formula  space group  system  functional  result  observed
MnSrF6  R-3m  -  r2SCAN+U  crystallographic density Dx 4.30 g/cm^3; energy relative to competing phases -149 meV/atom  density = 4.43 g/cm³ (BaGeF6 type, powder, X-ray density)
BaI2O6  Pa-3  -  HSEsol  E_form -1.0 eV atom⁻¹  BaI2O6 (C2/c): formation enthalpy = -1027 kJ/mol (compiled standard thermochemical table)
MoO3  P-1  -  r2SCAN+rVV10  volume per atom 13 Å³/atom  MoO3 (Pnma): volume = 12.69 Å³/atom (diffraction)
K3As  R3m  -  HSE06  E_form -0.3 eV atom⁻¹  K3As (P63/mmc): formation enthalpy = -190 kJ/mol, or -0.48 eV/atom (298 K, thermochemical tables)
MgCu2S2  P-3m1  -  PBE  net magnetization 0.0 μB per atom  -
Mn2Ba2Sb2O  P63/mmc  -  a test of r2SCAN+rVV10's magnetic order (no splitting calculated)  HSE06 mean altermagnetic band splitting 0.000 eV  -
Ag2Cu2Mg3Ho  Pn-3m  no spin  r²SCAN  crystallographic density Dx 6.57 g/cm^3; total DOS at the Fermi energy 0.535 per eV per atom  -
PdRhAs  P4/nmm  -  r2SCAN+rVV10  computed band gap 0.0 eV  -